First-principles data

crystal	symmetry	case	method	computed E_g [eV]	experiment
K2HgI4	Fd-3m	-	HSE06	2.64	-
CuAl2-type titanium dinitride	-	-	PBE	0.00	-
Au3AlCl6	C2/m	-	r²SCAN+rVV10	2.28	-
CaCdSb2	Pnma	-	HSE06	0.00	-
Ag2SeO4 (silver(I) selenate)	Fddd	-	HSE06	2.39	-
SnNb3Se3	P63/m	-	r²SCAN	0.00	-
K2LiAlP2	P-4m2	-	HSEsol	1.76	-
Cr5O8	C2	-	r²SCAN+U	0.00	-
BaCa(CO3)2 (barium calcium carbonate)	P321	-	PBE0	6.91	-
Sr2ZnO2Cl2	I4/mmm	-	an optimally tuned hybrid with spin-orbit coupling	4.21	band gap = 3.66 eV (powder, 295 K, diffuse reflectance)
CdCr2TiO6	R3	-	r²SCAN+U	2.52	-
NaBeSbF6	P21	-	r²SCAN	5.87	-
Cd2HfTiO6	R3	-	HSE06	4.07	-
Cd2SeS	I-42d	-	HSE06	1.74	-
Na2Ni3O6	C2/m	-	HSE06	2.15	-
Cs2AgCrBr6	Fm-3m	-	r²SCAN+rVV10	1.49	-
Sr3PCl3	Pm-3m	start: r²SCAN	GW (G₀W₀@r²SCAN)	3.44	-
Bi2GaAlO6	Cm	-	HSE06	3.14	-
Li2SrSiO4 (lithium strontium orthosilicate)	I-42m	-	DD-r²SCANH with spin-orbit coupling	8.96	-
LuCl3 (lutetium trichloride)	R-3	-	HSE06+D3	6.25	-
Mg2HfTiO6	R3	-	DD-r²SCANH with spin-orbit coupling	6.64	-
LiHfZr3Cl4	R-3m	-	HSE06	0.00	-
KAs4O6Cl	P6/mmm	-	DD-r²SCANH with spin-orbit coupling	5.88	-
LuOI (lutetium oxide iodide)	Pmmn	-	r²SCAN+rVV10	3.61	-